Calculated properties

- Ti8Ge [I4/mmm], +2% uniaxial strain along [110]: DFT-r2SCAN average volume per atom 16.8 Å³/atom
- Hf5Ta [P-62m]: SevenNet-0 (machine-learned potential) (remark: doubtful: it relaxed to a cell whose proportions differ from the given one's by over 8%) average volume per atom 21.7 Å³/atom
- monoclinic Nb$_{4}$Ni$_{3}$Rh$_{5}$ [Pm, no. 6]: SevenNet-0 (machine-learned potential) average volume per atom 14.7 Å³/atom
- orthorhombic TiPt$_{3}$Au$_{2}$ [Cmmm, no. 65]: DFT-HSE06 average volume per atom 15.8 Å³/atom
- orthorhombic CCl$_{2}$F$_{3}$I [Cmce, no. 64], +2.4% axial strain in the [001] direction: r2SCAN+D3(BJ)-ATM average volume per atom 21.4 Å³/atom
- orthorhombic Ca$_{4}$AgSnN$_{2}$ [Amm2, no. 38], +2.4% axial strain in the [001] direction: PET-OMAD-S (machine-learned potential) average volume per atom 20.8 Å³/atom
- monoclinic In$_{4}$CdS$_{3}$ [P2/c, no. 13]: DFT-PBEsol average volume per atom 22.9 Å³/atom
- triclinic C$_{5}$H$_{13}$N$_{3}$O$_{3}$ [P$\bar{1}$, no. 2], biaxially strained by +2% in the (001) plane: r2SCAN+D3(BJ) average volume per atom 8.9 Å³/atom [lab value: unstrained C5H13N3O3 (P-1): volume = 9.02 Å³/atom (120 K, diffraction)]
- Zr5Cu3 [P4/mmm]: MS-PBEl average volume per atom 18.7 Å³/atom
- tetragonal NbCo$_{3}$ [I4/mmm, no. 139], P = 1.5 GPa: DFT-PBEsol average volume per atom 11.6 Å³/atom
- rhombohedral PtAuAg$_{2}$ [R$\bar{3}$m, no. 166], +1.2% axial strain in the [0001] direction: PET-MAD-S 1.6 (machine-learned potential) average volume per atom 16.9 Å³/atom
- triclinic C$_{18}$H$_{12}$N$_{2}$O$_{2}$ [P$\bar{1}$, no. 2]: HSE06+D3(BJ) average volume per atom 9.6 Å³/atom [lab value: volume = 9.83 Å³/atom (diffraction)]